DFT results

r²SCAN+rVV10 predicts that C8H2ClIN2S2Se2 (Pc) has a mean atoms-in-molecules (AIM) basin volume for Cl of 29.1 Å^3. As measured, Fe3U2Ge (P63/mmc) has a saturation moment per atom of 0.1667 μB (2 K, magnetisation). r2SCAN gives Laves phase Fe3U2Ge (P6_3/mmc) a μ_0M_s of 0.25 T and a spin polarization P at the Fermi energy of -44 %. r²SCAN+rVV10 gives In3BiBr6 (P2_1/c) a calculated minimum direct band gap with spin-orbit coupling of 1.17 eV. r2SCAN predicts that Zr3C2 (P-3m1) has an optical absorption per unit volume of a small spherical particle in water between 400 and 700 nm of 15 μm²/μm³ and an optical absorption per unit volume of a small spherical particle in water between 700 and 1350 nm of 6.6 μm²/μm³. r²SCAN+rVV10 shifted to the HSE06 gap gives Sn2PbSrBr8 (P2/m) a static refractive index n(0) of 2.14, a high-frequency dielectric constant of 4.57, a refractive index at 589 nm of 2.26, a static electronic birefringence of 0.036, a birefringence at a wavelength of 589 nm of 0.049 and a νd of 11. r2SCAN predicts that GaCoMn4N2 (P-6m2) has a calculated electronic band gap of 0.00 eV. r²SCAN+U gives NpRbF6 (R-3) an energy above the ground-state hull of 0.0 meV/atom and a ρ_calc of 5.27 g/cc. r2SCAN gives SnInAg2 (P4/mmm) a Fermi-level density of states g(EF) in the presence of SOC of 0.31 per eV per atom.